Calculated properties

[DFT-PBE] VTiSi [Pnma, orthorhombic]: net moment = 0.00 μB per atom
[DFT-r2SCAN] FeCaSiO₅ [C2/c, monoclinic]: largest altermagnetic splitting = 0.33 eV, mean altermagnetic splitting = 0.071 eV, lead of the best altermagnetic order over the best other = 3.8 meV per magnetic atom
[DFT-HSE06] NiRbO₂ [C2/m, monoclinic]: calculated band gap = 3.05 eV
[DFT-r2SCAN] Mg₃LaP₃ [P6₃/mmc, hexagonal]: density = 3.07 g/cm³, energy above competing phases = 19 meV/atom, cohesive energy = 3.84 eV/atom
[DFT-r2SCAN] SnIrMgPr [F4̄3m, cubic]: density = 9.60 g/cm³, energy above competing phases = 237 meV/atom
[HSE06 under pressure (with r2SCAN+rVV10's cells and pressures)] KAt [Pm-3m]: HSE06 gap's slope with the logarithm of the volume = -1.50 eV, least direct HSE06 gap's slope with the logarithm of the volume = -2.26 eV
[r2SCAN+rVV10] Na3AgO2 [Ibam]: energy of formation = -1.18 eV per atom
[DFT-r2SCAN] GaPt₃ [Cmcm, orthorhombic]: net moment = 0.00 μB per atom
[DFT-r2SCAN] FeMgGe [Pnma, orthorhombic]: density = 5.20 g/cm³, cohesive energy = 3.52 eV/atom, states at Fermi level = 0.295 per eV per atom
[r2SCAN+rVV10] Bi₂K₃Br₉ [P1, triclinic]: density = 4.23 g/cm³, energy above competing phases = 38 meV/atom, cohesive energy = 2.83 eV/atom
[the RPA on formation and cohesion (on PBEsol's orbitals)] SnCdLi₂ [Fm3̄m, cubic]: cohesive energy by the RPA = 2.06 eV per atom
[vdW-DF2] chlorotrifluorosilane (SiClF₃) [P2₁, monoclinic]: energy of formation = -2.77 eV per atom
[r2SCAN+rVV10] CoSbSe₂S [Pnma, orthorhombic]: net moment = 0.00 μB per atom
[DFT-r2SCAN] Re3Os4Pd [P-6m2], no spin: bulk modulus = 386 GPa
[r2SCANh] KTaN2 [I-42d]: net moment = 0.00 μB per atom
[DFT (LDA)] Ni₅SrSb₃ [Cmcm, orthorhombic], compare: mixture: calculated band gap in LDA = 0.00 eV
[r2SCAN+U] Co₂SrTeO₆ [R3, rhombohedral]: volume = 12.0 Å³ per atom
[DFT-HSE06] RbK2Ag3Sb2 [R-3m]: volume = 32.8 Å³ per atom
[DFT-r2SCAN] LaLiN₂ [Amm2, orthorhombic]: energy of formation = -0.72 eV per atom
[DFT-r2SCAN] ZrCaLi₂O₄ [I4̄m2, tetragonal]: net moment = 0.00 μB per atom
[DFT-r2SCAN] EuAl3B [Pm-3m]: volume = 17.9 Å³ per atom
[r2SCAN+rVV10] Cs2VCl4F2 [C2/m]: volume = 27.4 Å³ per atom
[r2SCAN+U] FeMnF₅ [P321, trigonal]: largest atomic moment = 4.06 μB, magnetisation = 0.00 T, lead of parallel spins over the best other order = -95 meV per magnetic atom
[r2SCAN+U] VFe₂O₅ [Cmc2₁, orthorhombic]: calculated least direct gap = 1.33 eV
[DFT-HSE06] BeMgH₄ [Cmcm, orthorhombic]: calculated band gap = 4.09 eV
[DFT-r2SCAN] Hf2NiPt [Pmc21]: net moment = 0.00 μB per atom
[DFT-PBE] Pd₂MnN [I4/mmm, tetragonal]: energy of formation = -0.08 eV per atom
[DFT-PBE] CuIr₂Os₇ [P6̄m2, hexagonal]: density = 20.85 g/cm³, energy above competing phases = 17 meV/atom, cohesive energy = 7.70 eV/atom, states at Fermi level = 0.64 per eV per atom
[DFT-PBE] K2AgBi [Cmcm]: volume = 37.0 Å³ per atom [experiment: K2AgBi (C2221): volume 35.01 Å³/atom (diffraction)]
[DFT-r2SCAN] lithium orthothiostannate (Li₄SnS₄) [P4₂/nmc, tetragonal]: energy of formation = -1.19 eV per atom
[HSEsol] Pb2GeSe4 [Ama2]: energy of formation = -0.46 eV per atom
[r2SCAN+rVV10] Au2TcBr6 [I4/m]: largest atomic moment = 2.10 μB, magnetisation = 0.00 T, lead of parallel spins over the best other order = -7 meV per magnetic atom